According to r²SCAN, SnAgPd$_{2}$ in Fm$\bar{3}$m has a cell parameter a of 6.442 Å.
According to GGA-PBEsol, TiWAg3Al3 in Pmmm has a cell parameter a of 3.960 Å, a lattice parameter b of 4.104 Å, a lattice parameter c of 7.841 Å, a calculated density of 8.291 g/cm3, a ⟨d$_{NN}$⟩ of 2.754 Å and a mean separation ⟨d⟩ between tungsten and its 12 closest neighbors of 2.802 Å.
According to r²SCAN, S$_{\mathrm{P}}$ (site 3 of 7) in Al$_{2}$Ga$_{6}$NP$_{7}$ in R3m (on 1 of 21 sublattice sites) has a cell parameter a of 3.798 Å, a lattice parameter c of 74.32 Å, a ⟨d⟩ from the doped site to its 4 NNs of 2.432 Å and a per-atom volume change ΔV/V$_{0}$ of 0.681 %.
At the r2SCAN+D3(BJ) level, Zr$_{3}$Hf$_{2}$Se$_{4}$Te$_{6}$ in Cm shows a cell parameter a of 24.20 Å, a lattice parameter b of 3.889 Å, a lattice parameter c of 9.454 Å, a calculated density of 6.549 g/cm3, a ⟨d$_{NN}$⟩ of 2.755 Å and a ∠(a, c) of the conventional cell of 102.6 °.
At the r²SCAN level, Ti3Cu3O in Fd-3m shows a cell parameter a of 11.17 Å. Experiment gives Ti3Cu3O (Fd-3m) a = 11.24 Å (diffraction).
At the r²SCAN level, Si$_{\mathrm{As}}$ in ordered Cs$_{1.5}$Na$_{1.5}$As in R$\bar{3}$m (on 1 of 8 sublattice sites) shows a cell parameter a of 6.747 Å, a lattice parameter c of 25.09 Å and a per-atom volume change ΔV/V$_{0}$ of 0.970 %.
According to r²SCAN, Mg$_{\mathrm{Ag}}$ in SnAg$_{2}$SSe$_{2}$ in Cm (on 1 of 12 sublattice sites) has a cell parameter a of 7.334 Å, a lattice parameter b of 12.57 Å, a lattice parameter c of 6.949 Å, a ⟨d⟩ from the doped site to its 4 NNs of 2.573 Å and a per-atom volume change ΔV/V$_{0}$ of 0.346 %.
According to r²SCAN, LaCuNiGe2 in I-4m2 has a cell parameter a of 4.205 Å, a lattice parameter c of 9.978 Å, a calculated density of 7.651 g/cm3, a ⟨d$_{NN}$⟩ of 2.582 Å and a separation of the closest pair of atoms of 2.416 Å.
According to GGA-PBEsol, IrFeCaP$_{2}$ in I$\bar{4}$m2 has a cell parameter a of 3.899 Å, a lattice parameter c of 9.680 Å, a calculated density of 7.900 g/cm3, a ⟨d$_{NN}$⟩ of 2.435 Å and a separation of the closest pair of atoms of 2.290 Å.
At the GGA-PBEsol level, Ni$_{3}$Pd in R$\bar{3}$m shows a cell parameter a of 2.565 Å, a lattice parameter c of 24.50 Å, a calculated density of 10.09 g/cm3, a ⟨d$_{NN}$⟩ of 2.462 Å and a separation of the closest pair of atoms of 2.428 Å.
According to r2SCAN+D3(BJ), BiSbTe$_{3}$ in R3m has a cell parameter a of 4.335 Å, a lattice parameter c of 31.19 Å, a calculated density of 7.003 g/cm3, a ⟨d$_{NN}$⟩ of 3.059 Å and a mean interlayer spacing ⟨d⟩ of 10.40 Å.
According to r2SCAN+D3(BJ), Ca$_{\mathrm{Zr}}$ in zirconium trisulphide in P2$_{1}$/m (on 1 of 8 sublattice sites) has a cell parameter a of 5.167 Å, a lattice parameter b of 3.684 Å, a lattice parameter c of 9.067 Å, a ⟨d⟩ from the doped site to its 8 NNs of 2.851 Å and a per-atom volume change ΔV/V$_{0}$ of 2.418 %.
At the r²SCAN level, Ge substituting for C (site 4 of 4) in Ta7NbC4 in P3m1 (1 in 16) shows a cell parameter a of 3.134 Å, a lattice parameter c of 19.91 Å, a ⟨d⟩ from the doped site to its 6 NNs of 2.379 Å and a per-atom volume change ΔV/V$_{0}$ of 1.977 %.
At the r²SCAN level, Pb$_{\mathrm{In}}$ (next to 4 P) in Ga$_{2}$In$_{2}$P$_{3}$As in Cm (on 1 of 8 sublattice sites) shows a cell parameter a of 15.17 Å, a lattice parameter b of 4.055 Å, a lattice parameter c of 7.025 Å, a ⟨d⟩ from the doped site to its 4 NNs of 2.678 Å and a per-atom volume change ΔV/V$_{0}$ of 1.445 %.
At the r²SCAN level, Ni$_{2}$Pd$_{4}$Ge$_{2}$Si in Amm2 shows a cell parameter a of 3.516 Å, a lattice parameter b of 10.87 Å and a lattice parameter c of 6.417 Å.
At the r2SCAN+rVV10 level, SnMo$_{2}$Se$_{6}$ in Cm shows a cell parameter a of 13.02 Å, a lattice parameter b of 3.423 Å and a lattice parameter c of 10.35 Å.